DFT results

crystal, symmetry, case, method, remark, result, observed
MnAl2O4 spinel, Fd-3m, -, PBE0, -, energy of formation -2.86 eV per atom, formation enthalpy = -2100 kJ/mol (298 K)
MoF5, C2/m, -, revPBE, it relaxed far from the starting structure, lattice constant a 11.861 Å; lattice constant b 15.582 Å; lattice constant c 6.889 Å; cell angle β 80.39 degrees, "a = 9.472, b = 14.12, c = 5.086 Å (single crystal, 100 K, single-crystal XRD, on the paper's own axes)"
A15 Zr3Au, Pm-3n, -, BEEF-vdW, -, volume 21.2 Å³ per atom, volume = 20.64 Å³/atom (diffraction)
Eu, Im-3m, -, vdW-DF-cx, -, lattice constant a 4.232 Å, -
K3SbS4, Cmc21, -, DFT-HSE06, without LO-TO splitting, top optical phonon 389 cm⁻¹, "highest zone-centre phonon = 390 cm⁻¹ (powder, Raman)"
Fe2 Ta1, P63/mmc, -, r2SCAN0, -, energy of formation -0.02 eV per atom, formation enthalpy = -57.8 kJ/mol
dolerophanite (Cu2O(SO4)), -, -, optB86b-vdW, -, volume 12.0 Å³ per atom, volume = 11.94 Å³/atom (diffraction)
orthorhombic perovskite ScAlO3, -, -, RPBE, -, elastic constant C33 360 GPa; elastic constant C44 105 GPa; elastic constant C66 138 GPa, -
cubic BAs, F-43m, -, DFT-PBE, -, bulk modulus 132 GPa, bulk modulus = 148 GPa (zinc blende)
Ag1 In1 Te2, I-42d, after r2SCAN+rVV10 structural relaxation, B3LYP, -, calculated band gap 1.18 eV, band gap = 0.96 eV (chalcopyrite)
CaC2-type BaC2, -, -, PBE+D3, -, volume 22.7 Å³ per atom, -
monoclinic TlGaSe2, -, -, OFR2, -, volume 27.6 Å³ per atom, volume = 28.00 Å³/atom (diffraction)
Pt2Al3, P-3m1, -, DFT-r2SCAN, -, lattice constant a 4.211 Å; lattice constant c 5.189 Å, "a = 4.208, c = 5.172 Å (Ni2Al3 type)"
Th7Rh3, P63mc, -, DFT-HSE06, -, lattice constant a 9.988 Å; lattice constant c 6.303 Å, "a = 10.031, c = 6.287 Å (D102)"
fluorite EuF2, -, -, DFT (LDA), -, isotropic shear modulus 33.8 GPa; isotropic Young's modulus 90.3 GPa; isotropic Poisson's ratio 0.333; elastic constant C11 136 GPa; elastic constant C12 67.7 GPa; elastic constant C13 67.7 GPa, "shear modulus = 30.79 GPa (fluorite, single crystal, 300 K, Hill average of single-crystal constants, ultrasonic pulse), Poisson's ratio = 0.294 (fluorite, 300 K, Hill average, ultrasonic pulse), C11 = 121.6 GPa (fluorite, single crystal, 77 K, ultrasonic), C12 = 43.4 GPa (fluorite, single crystal, 300 K, ultrasonic)"
L10 FePt, P4/mmm, -, DFT-r2SCAN, -, net moment 1.80 μB per atom, net moment = 1.7 μB/atom
Ba1 Mn1 O3, P63mc, -, r2SCAN+rVV10, -, calculated band gap 2.68 eV, -
B4 Fe3 Gd1 O12, R32, r2SCAN+U relaxed structure, r2SCAN0, -, calculated least direct gap 5.22 eV, -
CaAl4O7, C2/c, -, "PET-MAD (a learned potential that was trained on r2SCAN), at its own relaxed structure and not DFT's", -, energy of formation -3.32 eV per atom, formation enthalpy = -4025.8 kJ/mol (298 K)
defect stannite HgIn2Te4, -, -, BLYP, -, elastic constant C33 24.8 GPa; elastic constant C44 12.1 GPa; elastic constant C66 18.0 GPa, "C33 = 44.7 GPa (defect stannite, single crystal, 77 K, ultrasonic), C44 = 21.4 GPa (defect stannite, single crystal, 77 K or room temperature, ultrasonic pulse superposition), C66 = 24.1 GPa (defect stannite, single crystal, 77 K or room temperature, ultrasonic pulse superposition)"
pyrite-type OsS2, -, -, r2SCANh, -, volume 14.8 Å³ per atom, volume = 14.79 Å³/atom (diffraction)
smithsonite (ZnCO3), R-3c, -, vdW-DF-cx, -, bulk modulus 129 GPa, bulk modulus = 124 GPa (compression equation of state)
K2 O2, Cmce, -, revPBE+D3, -, energy of formation -1.12 eV per atom, "formation enthalpy = -495.8 kJ/mol, or -1.285 eV/atom (298 K)"
rock-salt EuS, -, -, rVV10, "the same as without the splitting, since it is a metal in rVV10", highest phonon at Γ with LO-TO splitting 207 cm⁻¹, "zone-centre LO phonon = 266.5 cm⁻¹ (cubic, IR measurement)"